Simulation summary

PET-OMat-S (machine-learned potential) predicts that tetragonal Co₇Mn (space group P4/mmm, no. 123) (+1.5% uniaxial strain along [100]) has a volume of 11.1 Å³ per atom.
PET-OMAD-S (machine-learned potential) gives YAl3O6 (space group R3) (+1.6% uniaxial strain along [0001]) a volume of 9.7 Å³ per atom.
PET-OMAD-S (machine-learned potential) gives Mg3ZnTe4 (space group Cmmm) (+1.5% uniaxial strain along [001]) a volume of 25.1 Å³ per atom.
PET-OMat-S (machine-learned potential) gives orthorhombic PdPtCo₂ (space group Cmmm, no. 65) (+2% uniaxial strain along [001]) a volume of 13.5 Å³ per atom.
MACE-MPA-0 (machine-learned potential) gives orthorhombic SnNbHfO₆ (space group Imm2, no. 44) a volume of 11.0 Å³ per atom.
Experiment gives unstrained HfO2 (P21/c) a volume of 11.53 Å³/atom (diffraction). PBE predicts that HfO2 (space group P42/nmc) (+0.5% uniaxial strain along [001]) has a volume of 11.3 Å³ per atom.
PBEsol predicts that tetragonal ZnPd₂Ti (space group P4/mmm, no. 123) (+3% biaxial strain in the (001) plane) has a volume of 15.1 Å³ per atom.
PET-OMat-S+D3(BJ) (machine-learned potential) gives orthorhombic AlAgSeS (space group I2₁2₁2₁, no. 24) a volume of 22.4 Å³ per atom.
LDA gives trigonal ordered Ga₀.₇₅Al₀.₂₅P (space group P3m1, no. 156) (-1% uniaxial strain along [0001]) a volume of 20.0 Å³ per atom.
PET-OMat-S (machine-learned potential) predicts that cubic AlSrLi₃Te₄ (space group P-43m, no. 215) (+2% biaxial strain in the (001) plane) has a volume of 32.5 Å³ per atom.
When Mg (P63/mmc) is measured, the volume is 23.79 Å³/atom (diffraction). PBE predicts that Mg (space group Fm-3m) has a volume of 23.0 Å³ per atom.
Experimentally, WO3 (P4/nmm) has a volume of 13.83 Å³/atom (diffraction). PET-MAD-S 1.6 (machine-learned potential) gives tetragonal WO₃ (space group P4/nmm, no. 129) a volume of 13.9 Å³ per atom.
MACE-MPA-0 (machine-learned potential) gives HfVC (space group Pnma) a volume of 13.8 Å³ per atom.
Experiment gives AuAl2 (Fm-3m) a volume of 18.00 Å³/atom (diffraction). LAK predicts that purple plague (AuAl2) (space group Fm-3m) has a volume of 18.3 Å³ per atom.
MACE-MPA-0 (machine-learned potential) gives hexagonal ordered Ta₀.₅Nb₀.₅C (space group P-6m2, no. 187) a volume of 13.1 Å³ per atom.
PBEsol predicts that InGaAl2P4 (space group Pmm2) has a volume of 21.5 Å³ per atom.
PBEsol+D3(BJ) gives trigonal Cd₃Se₂Te (space group P3m1, no. 156) (+3% biaxial strain in the (0001) plane) a volume of 29.8 Å³ per atom.
PET-OMat-S (machine-learned potential) gives TiCoNiSi3 (space group R3m) (+1% biaxial strain in the (0001) plane) a volume of 13.9 Å³ per atom.
When InN (P63mc) is measured, the volume is 15.39 Å³/atom (diffraction). PBEsol predicts that wurtzite InN (space group P6₃mc, no. 186) has a volume of 15.5 Å³ per atom.
RPBE predicts that orthorhombic BaSiO₃ (space group Amm2, no. 38) (-1% biaxial strain in the (001) plane) has a volume of 13.9 Å³ per atom.
r2SCAN gives orthorhombic SnTi₂Ba₃O₉ (space group Cmmm, no. 65) a volume of 13.2 Å³ per atom.
PET-MAD-S 1.6 (machine-learned potential) predicts that tetragonal AlMgNi₆C₂ (space group P4/mmm, no. 123) (at 10 GPa) has a volume of 10.1 Å³ per atom.
vdW-DF-cx gives trigonal SnSSe (space group P-3m1, no. 164) (-0.8% biaxial strain in the (0001) plane) a volume of 24.6 Å³ per atom.
LDA predicts that trigonal ZnCd₅O₆ (space group P-3m1, no. 164) (at 20 GPa) has a volume of 10.8 Å³ per atom.